Compound & Space group & Theory & Cell volume per atom [A^3/atom] & observed \\
\hline
Fr$_{2}$RbFeF$_{6}$ & Fm-3m, #225 & r²SCAN+U & 20 & - \\
platinum ditelluride (PtTe$_{2}$) & R-3m, #166 & r²SCAN+rVV10 & 27 & PtTe2 (P-3m1): volume = 24.43 Å³/atom (diffraction) \\